NaNO₂ (Imm2) was studied in DFT (PBEsol), where its V/N equals 13.4 Å³/atom. In experiments on it, the volume is 13.92 Å³/atom (diffraction).

Ag₃NbSeTe₃ (R3m) was studied in DFT (PBEsol), where its c44 equals 13.57 GPa, its Poisson's ratio (Voigt–Reuss–Hill average) equals 0.343, its longitudinal wave velocity of the polycrystalline aggregate equals 3.376 km s⁻¹, its aggregate shear-wave velocity VS equals 1.649 km s⁻¹ and its Debye characteristic temperature from elastic data equals 187.2 K.

Within r2SCAN+rVV10, Mo2CrS2Se4 (P3m1) (remark: not the ground state; doubtful; without LO-TO splitting) is found to have a highest phonon wavenumber at q = 0 (without LO–TO splitting) of 466 cm⁻¹.

RbAlPH (P63mc) (-1.5% biaxial strain in the (0001) plane) was studied in HSE06 hybrid DFT, where its minimum optical phonon frequency ω_min at the Γ point (imaginary modes negative) equals 61.87 cm⁻¹.

Rh4Au (I4/m) was studied in DFT-LDA, where its calculated bandgap energy equals 0.00 eV.

Ta₄CuPtAl₄ (Amm2) was studied in r2SCAN meta-GGA, where its crystal density equals 11.50 g/cm3, its average nearest-neighbour interatomic distance equals 2.708 Å, its lattice parameter a equals 4.021 Å, its b-axis length equals 4.035 Å, its c-axis lattice parameter equals 19.41 Å and its mean Pt-site bond distance (CN = 12) equals 2.754 Å.

Within DFT (PBEsol), Ti₂InN (R3m) is found to have a phonon-limited basal-plane resistivity at room temperature of 25.61 μΩ cm, a phonon resistivity ρph parallel to c at room temperature of 70.72 μΩ cm, an electron-phonon mass enhancement parameter λ of 0.390 and an electronic MFP λe (T = 300 K) of 6.066 nm.

Within r2SCAN+D4, Zn₄SSe₂Te (P4̄m2) is found to have a V/N of 23.0 Å³/atom.

Within DFT-LDA, Sc₃PdGa₂ (P4/mmm) is found to have a calculated bandgap energy of 0.00 eV.

Within DFT (PBEsol), Ti₃Mo₃C₄N₂ (P4mm) is found to have a bulk modulus K of 318 GPa.

double perovskite Ba2ScNbO6 (Fm-3m) was studied in r2SCAN meta-GGA, where its minimum optical phonon frequency ω_min at the Γ point (imaginary modes negative) equals 109.6 cm⁻¹, its mean high-frequency relative permittivity equals 4.757, its static refractive index n(0) averaged over directions equals 2.181 and its birefringence Δn (ne − no) equals 0.000.

Within EV93, Cd₃AsClI₂ (Pm) is found to have a reciprocal of the direction-averaged inverse hole effective mass of 0.337 m_0.

Within MEAM (force field), NiTi (P2₁/m) (+2.4% shear, axes [100] and [010]) (remark: doubtful: it relaxed to a cell whose proportions differ from the given one's by over 8%) is found to have a strain energy of 3.214 meV per atom and a shearing stress (τ) of 3.046 GPa.

Within SevenNet-0 (machine-learned potential), RbIF₆ (R3̄) is found to have a minimum optical phonon frequency ω_min at the Γ point (imaginary modes negative) of -170.2 cm⁻¹.

Within PET-OMAD-S (machine-learned potential), Au₃BiSe₄ (C2/m) is found to have a V/N of 22.3 Å³/atom.

Within r2SCAN+SOC, BaLaN₄ (C2) is found to have a DOS near EF (about ±0.2 eV) of 0.536 states/eV per atom.

Within r2SCAN meta-GGA, CdHgS2 (P-4m2) (2 + 2 superlattice) is found to have a crystal density of 6.090 g/cm3, an average nearest-neighbour interatomic distance of 2.552 Å, a lattice parameter a of 4.178 Å, a c-axis lattice parameter of 11.78 Å, a Cd–neighbour distance averaged over the 4 closest atoms of 2.546 Å and a Hg–neighbour distance averaged over the 4 closest atoms of 2.566 Å.

Within r2SCAN meta-GGA, Fe₅Ga (C2/m) (under uniaxial strain of +1.6% in the [010] direction) is found to have a V/N of 12.1 Å³/atom.

Within HSE06 hybrid DFT, AlInO2 (I4mm) is found to have a calculated bandgap energy of 3.40 eV.

Ca₂AsPS₆ (R3) was studied in MACE-MPA-0+D3(BJ) (machine-learned potential) (remark: without LO-TO splitting), where its highest phonon wavenumber at q = 0 (without LO–TO splitting) equals 516 cm⁻¹.

HfSn₃SSe₇ (P3m1) ((0001) plane strained biaxially by +2.4%) was studied in HSE06+D3(BJ), where its V/N equals 24.8 Å³/atom.

Within HSE06@PBE, Cs₂AgBiBr₆ (Fm3̄m) (under 2 GPa pressure) is found to have a calculated bandgap energy of 2.02 eV. When Cs2AgBiBr6 (double perovskite, Fm-3m) at ambient pressure is measured, the band gap is 1.95 eV (single crystal, indirect).

Within SevenNet-l3i5 (machine-learned potential), Sr₂SnO₂SeS (Cm) is found to have a bulk modulus K of 47 GPa.

Within HSE12s, LiCuS (Cmcm) is found to have a V/N of 14.9 Å³/atom.

WTaNbRu₃ (P4mm) was studied in r2SCAN meta-GGA, where its DOS near EF (about ±0.2 eV) equals 0.775 states/eV per atom, its intraband plasma frequency ωp (isotropic average) equals 4.843 eV, its bare in-plane plasma frequency ωp,ab equals 5.406 eV, its free-carrier plasma energy in the c direction equals 3.453 eV, its directionally averaged resistivity–mean free path product equals 9.971 10⁻¹⁶ Ω m² and its in-plane ρ0 × λ (⊥ c) equals 8.291 10⁻¹⁶ Ω m².

Within revTPSS, Sr₃CaNi₄C₄ (I4̄2m) (remark: doubtful: it includes the strain energy of another functional's geometry) is found to have an enthalpy of mixing ΔH_mix from the P42/mmc end members CaNiC and SrNiC of 4.675 meV per atom.

Rh₂PdAuNi₄Ge₄ (I4mm) ((001) plane strained biaxially by +0.8%) was studied in HSE06 hybrid DFT, where its DOS near EF (about ±0.4 eV) equals 0.192 states/eV per atom, its strain energy equals 1.484 meV per atom and its mean in-plane normal stress in the tension-positive convention equals 2.166 GPa.

La₃O₄At (P4/mmm) was studied in r2SCAN meta-GGA, where its V/N equals 21.5 Å³/atom.

Within HSE06 hybrid DFT, K₂PbSTe (P2₁/m) (+3.6% shear, axes [100] and [010]) is found to have a calculated direct gap Eg,dir of 1.910 eV.

Within r2SCAN meta-GGA, Mg5ZnO6 (P-3m1) (at 5 GPa) is found to have an average κL at room temperature of 20.64 W/m·K, a κL perpendicular to c at room temperature of 25.00 W/m·K, a c-axis lattice thermal conductivity at room temperature of 11.90 W/m·K and a directionally averaged lattice thermal conductivity at room temperature without isotope scattering of 22.24 W/m·K.

CdZn2S2Te (P3m1) was studied in DFT (PBEsol), where its ΔHf equals -0.57 eV/atom.

Within PET-OMAD-S (machine-learned potential), Pt₂Cu₅Ni (I4/mmm) ((100) plane strained biaxially by -2%) (remark: without LO-TO splitting) is found to have a highest phonon wavenumber at q = 0 (without LO–TO splitting) of 277 cm⁻¹.